When neutral Se on the Ge site (next to 2 S and 1 Se) in a sheet of Ge2SSe (supercell size: 32 atoms, reference: pure elements) is calculated with DFT-r2SCAN (remark: doubtful: it includes the strain energy of another functional's geometry), the defect formation energy is 1.7 eV.

When RbSrAu10 (space group P6/mmm) is calculated with AM05 (remark: doubtful: it includes the strain energy of another functional's geometry), the E_f is -0.3 eV atom⁻¹.

We ran HSEsol on AlInPAs (space group I2_12_12_1) and found that its theoretical E_g is 1.8 eV.

When a sheet of Sn3H is calculated with DFT-r2SCAN, the theoretical smallest valence-to-conduction band gap at the same k-point is 0.176 eV.

When a Te dopant on a Se site in hexagonal cadmium selenide (1 out of 18) is calculated with DFT-PBE, the substitutional energy is 0.4 eV.

When La2RuFeSi2 (space group P-4m2) is calculated with WC, the density of states within about 0.4 eV of the Fermi energy is 0.791 states/eV per atom.

When zinc-blende aluminum phosphide(110) (13.6 Å thick layer) is calculated with DFT-PBE, the surface energy σ is 0.9 J/m^2.

When Al4P3As (space group R3m) is calculated with MACE-MPA-0 (machine-learned potential), the mean atomic volume is 21 Å^3/atom.

When a S dopant on a Cl site (site 4 of 4) in Ba2Zr6BCl17 (space group I4/m) (1 out of 17) is calculated with PET-OMat-S+D3(BJ) (machine-learned potential), the substitutional energy is 1.8 eV.

When BN (F-43m) is measured, the volume is 5.91 Å³/atom (diffraction). We ran rVV10 on boron nitride (space group P-6m2) and found that its mean atomic volume is 9 Å^3/atom.

We ran DFT-PBEsol on Ti substituting for V in CoV2O6 (space group C2/m) (1 in 6) and found that its theoretical occupied-unoccupied gap is 0.000 eV.

We ran DFT-PBE on TiCuSb (space group P6_3/mmc) and found that its lattice parameter a is 4.523 Å and its c-axis length is 5.786 Å.

We ran DFT-PBEsol on WMoC (space group P3m1) and found that its E_f is -0.1 eV atom⁻¹.

We ran DFT-PBEsol on a Se dopant on an As site in arsenopyrite (iron arsenic sulfide) (1 out of 12) and found that its substitutional energy is 0.5 eV.

When the (010) surface of HgZn3S4 (space group Cm) (5.8 Å film) is calculated with DFT-PBEsol, the surface energy σ is 0.4 J/m^2.

When HfTiN2 (space group P-6m2) is calculated with DFT-PBE (remark: without LO-TO splitting), the ω_max(Γ) is 665 1/cm.

When RhPb2(101) (space group I4/mcm) (8.8 Å thick layer) is calculated with DFT-PBEsol, the surface energy σ is 0.7 J/m^2.

When a Ga dopant on an As site in Cu4SbAs (space group P4mm) (1 out of 4) is calculated with DFT-PBE, the density of states within about 0.4 eV of the Fermi energy is 0.329 states/eV per atom.

When ScGaGeSiO7 (space group P1) is calculated with rSCAN (remark: doubtful: it includes the strain energy of another functional's geometry), the E_f is -2.7 eV atom⁻¹.

We ran LAK on Cs2Rb2WSeO6 (space group P3) (remark: doubtful: it includes the strain energy of another functional's geometry) and found that its ΔE_mix vs. P3 Cs4WSeO6 and P3 Rb4WSeO6 is 5.360 meV per atom.

We ran PET-OMAD-S+D3(BJ) (machine-learned potential) on AlNbN2Br2 (space group Pm) and found that its mean atomic volume is 16 Å^3/atom.

We ran DFT-PBE on a Sc dopant on a Ti site in lithium orthotitanate (space group Cmcm) (1 out of 4) and found that its lattice parameter a is 8.066 Å, its lattice parameter b is 7.453 Å, its c-axis length is 6.202 Å, its average nearest-neighbor distance at the 4-coordinate dopant site is 1.986 Å and its per-atom volume change ΔV/V_0 is 1.812 %.

We ran DFT-PBEsol on a neutral vacancy on the Nb sublattice in TiNbCN (space group R3m) (simulation box of 28 atoms) and found that its density of states within about 0.4 eV of the Fermi energy is 0.296 states/eV per atom.

When a (11-20) film of GaAl2Sb3 (about 9 Å thick ({110} on the underlying cubic axes), with Bi for the outermost Sb) is calculated with DFT-PBEsol, the electron affinity (EA) is 3.9 eV.